Calculated properties

tetragonal Nb₂O₅ (P4₁2₁2); r2SCAN meta-GGA; mean atomic volume: 14.0 Å3/atom [expt.: Nb2O5 (C2/c): volume 11.91 Å³/atom (diffraction)]
hexagonal CaGaGe (P-6m2); r2SCAN meta-GGA; formation energy from the elements: -0.57 eV/atom
monoclinic Be(N₃)Br (P2₁/c); r²SCAN+rVV10; volumetric mass density: 2.70 g/cm³; E_coh: 4.23 eV/atom
hexagonal Pd₂Tl (P6₃/mmc); r2SCAN meta-GGA; mean atomic volume: 17.5 Å3/atom